Task: estimate the rVV10 result for a free-standing 2D crystal of InSe3 [P1, #1] (1 layer).
Answer: electron affinity (EA) 4.52 eV

Q: What does SOGGA give for Li substituting for Zn in YCuZn [P31m] (1 in 9)?
A: The density of states within about 0.4 eV of the Fermi energy is 0.719 states/eV per atom.

Q: What does HSE06 give for a (010) slab of LuSeO3F [P2_1/m, #11] (13.8 Å film)?
A: The electron affinity (EA) is 2.18 eV.

Q: What does r²SCAN give for Si substituting for Ge in CuGeAsS [R3m] (1 in 13)?
A: The ΔE_sub is -0.36 eV.

Task: estimate the r²SCAN result for Si at the In position (SiIn) in Au5InGe [P4/mmm, #123] (1 in 4).
Answer: ΔE_sub 1.21 eV

Q: What does PBEsol give for Sr2UCoO6 [Fm-3m, #225]?
A: The G_Hill is 47.02 GPa, the modulus of elasticity (Hill average) is 126.7 GPa, the single-crystal elastic constant C11 is 224.6 GPa, the single-crystal elastic constant C12 is 95.88 GPa, the single-crystal elastic constant C44 is 38.04 GPa and the frequency of the highest optical mode at Γ in the computed cell is 724.5 cm^-1.

Q: What does PBEsol give for a (11-20) slab of MgY2GeO6 [R-3, #148] (5.4 Å film)?
A: The electron affinity (EA) is 3.09 eV.

Task: estimate the HSE06+D3(BJ) result for a free-standing 2D crystal of GaS [C2/m, #12] (1 layer).
Answer: calculated energy gap 3.32 eV
In experiments on GaS (2H hexagonal, P63/mmc), the band gap is 2.7 eV (few layers, 5 layers, spectroscopic imaging ellipsometry).

Task: estimate the PBEsol result for neutral interstitial Rb (Rb_i) in RbCuC2 [P4_2/mmc, #131] (32-atom cell, from the pure elements).
Answer: ΔE_f 0.20 eV

Task: estimate the r²SCAN+SOC result for BaIrIn2 [R3m, #160] (remark: doubtful: it includes the strain energy of another functional's geometry).
Answer: ΔE_f -0.40 eV/atom

Q: What does rev-vdW-DF2 give for As at the S position (AsS) (site 1 of 3) in HfSn2S6 [P-3m1, #164] (1 in 24) (remark: doubtful: the moment doesn't fit the electron count, so bands are partly filled on this k-mesh)?
A: The M_tot per cell is 0.778 Bohr magnetons and the largest single-site spin moment (m_max) is 0.188 Bohr magnetons.

Task: estimate the r²SCAN result for BaSr3RhAu [Pmm2, #25].
Answer: ρ 5.432 g/cc, avg. NN distance r_NN 3.139 Å, a-axis length 5.181 Å, unit-cell edge length b 5.424 Å, lattice constant c 7.614 Å and mean bond length at the Sr site for 10-fold coordination 3.576 Å

Q: What does r²SCAN+rVV10 give for Fe at the Si position (FeSi) in chalcopyrite MgSiAs2 (1 in 8)?
A: The M_tot per cell is 4 Bohr magnetons and the largest single-site spin moment (m_max) is 3.330 Bohr magnetons.

Task: estimate the PBEsol result for a (110) slab of Rh4Co5 [I4/mmm, #139] (10.8 Å film).
Answer: vacuum work function 4.98 eV

Task: estimate the PBEsol result for HfZr2TiN4 [P-6m2, #187].
Answer: mean atomic volume 11.1 Å³ per atom

Q: What does PBEsol give for a slab model of the (110) surface of CaY2Ru (about 10 Å thick (on the ordered crystal's own axes), with Ba for the outermost Ca)?
A: The vacuum work function is 2.68 eV.

Q: What does AM05 give for a (101) slab of CrRu5Al4 [P4/mmm, #123] (11.6 Å film)?
A: The net magnetic moment μ is 0.11 Bohr magnetons per atom.

Q: What does rVV10 give for 2H-MoS2 [P63/mmc]?
A: The a-axis length is 3.215 Å and the lattice constant c is 12.42 Å.
Experimentally, it has a = 3.16, c = 12.295 Å (hexagonal MoS2 type).

Task: estimate the r²SCAN+SOC result for a (100) slab of PdAg5 [Cmmm, #65] (8.1 Å film) (remark: doubtful: it includes the strain energy of another functional's geometry).
Answer: γ_surf 1.11 J/m2

Q: What does vdW-DF-C09 give for Hf at the Sc position (HfSc) in ScGaAlN3 [P3m1, #156] (1 in 4)?
A: The calculated largest gap near E_F is 1.115 eV and the calculated energy gap between occupied and unoccupied states is 0.000 eV.

Task: estimate the HSE06 result for a (110) slab of NbNiSn [F-43m, #216] (12.6 Å film) (remark: doubtful: it includes the strain energy of another functional's geometry).
Answer: γ_surf 1.52 J/m2

Task: estimate the PBEsol+DMFT result for InCrO3 [Pnma] (remark: not the ground state).
Answer: largest screened d-shell local moment in the paramagnetic phase 2.910 Bohr magnetons and instantaneous d-shell moment (maximum over sites) 3.049 Bohr magnetons

Q: What does r²SCAN give for a (100) slab of V5Ga3 [I-4m2, #119] (7.3 Å film)?
A: The calculated energy gap is 0.00 eV.

Q: What does MGGAC give for a (001) slab of MgPd2 [Pnma, #62] (8.1 Å film)?
A: The density of states within about 0.2 eV of the Fermi energy is 0.437 states/eV per atom.

Task: estimate the AM05 result for Bi at the Ni position (Bi_Ni) in A15 V3Ni (1 in 8) (remark: doubtful: it includes the strain energy of another functional's geometry).
Answer: ΔE_sub 2.51 eV

Q: What does r²SCAN+D3(BJ) give for a (101) slab of CsCuF3 [P4/mbm, #127] (11.7 Å film)?
A: The largest single-site spin moment (m_max) is 0.770 Bohr magnetons.

Q: What does r²SCAN give for a neutral Na vacancy defect (VNa) (9-fold site) in hexagonal Na3P (24-atom cell)?
A: The average outward relaxation of the first-neighbor shell around the defect is -0.271 Å and the displacement d_max of the most displaced host atom is 0.452 Å.

Q: What does vdW-DF-C09 give for WFePt2 [I4/mmm, #139] (remark: doubtful: it includes the strain energy of another functional's geometry)?
A: The ΔE_f is -0.22 eV/atom.

Task: estimate the HSE03 result for Al at the Zn position (AlZn) in CaZn [R-3m, #166] (1 in 14).
Answer: density of states within about 0.4 eV of the Fermi energy 0.633 states/eV per atom

Q: What does r²SCAN give for a (010) slab of Ca2RuSi2 [C2/m, #12] (8.5 Å film)?
A: The density of states within about 0.2 eV of the Fermi energy is 0.420 states/eV per atom.

Task: estimate the MS2 result for Sn3P2Se6 [P-3, #147] (remark: doubtful: it includes the strain energy of another functional's geometry).
Answer: ΔE_f -0.17 eV/atom

Task: estimate the PBEsol result for In3Ga5Sb8 [P-4m2].
Answer: calculated energy gap between occupied and unoccupied states 0.000 eV